Computed values

crystal	space group	case	method	remark	result	measured
monoclinic Ag3VO4	-	-2.25% biaxial strain in the (001) plane	PET-OMAD-S+D3(BJ) (machine-learned potential)	-	atomic volume 13 Å^3/atom	unstrained Ag3VO4 (C2/c): volume = 14.55 Å³/atom (153 K, diffraction)
Ta2O5	Pmm2, #25	at 20 GPa	AM05	-	calculated bandgap 2.2 eV	Ta2O5 (Amm2) at ambient pressure: band gap = 4.0 eV (powder, diffuse reflectance)
AlTaO4	Cmc21, #36	+2.25% shear strain between [001] and [010]	DFT (r2SCAN)	-	strain energy E_s 2.019 meV/atom; tangential stress 2.419 GPa	-
Li2TaPO6	R3	-	TPSS	-	effective mass of electrons 1.37 m0	-
alpha-cristobalite SiO2	P41212, #92	at 1.5 GPa	r2SCAN+rVV10	-	softest optical mode frequency at q = 0 (negative if unstable) 79.07 cm⁻¹	-
BaLaFe2O6	Fm-3m, #225	spins alternating (111) planes	RPBE	-	atomic volume 13 Å^3/atom	-
Co3InSi6	R-3m, #166	-	DFT (PBE)	-	magnetic moment 0.0 Bohr magnetons per atom	-
Be2YNbSi2	P-3m1, #164	-	MACE-MPA-0 (machine-learned potential)	without LO-TO splitting	highest phonon wavenumber at q = 0 (without LO–TO splitting) 621 cm⁻¹	-
FeO	I-4m2, #119	at 1.5 GPa	DFT-LDA	-	atomic volume 10 Å^3/atom	FeO (R-3m) at ambient pressure: volume = 10.07 Å³/atom (8 K, diffraction)
tetragonal PbTiO3	P4mm	+1.5% biaxial strain in the (001) plane, other dimensions held	DFT (PBEsol)	-	average distance from each atom to its closest neighbor 2.004 Å; shortest O–neighbor distance in the first coordination shell 1.763 Å; longest O bond length in the first coordination shell 1.998 Å	-
Si4GeC2Sn	Pm	+1.5% biaxial strain in the (100) plane	DFT (PBEsol)	-	length of lattice vector a 5.973 Å; lattice parameter b 3.365 Å; unit-cell parameter c 6.508 Å; theoretical density 4.160 g/cm³; average distance from each atom to its closest neighbor 1.975 Å; shortest Sn–neighbor distance in the first coordination shell 2.226 Å	-
MoSi2-type FeAl2	I4/mmm, #139	-	DFT (PBEsol)	-	atomic volume 12 Å^3/atom	-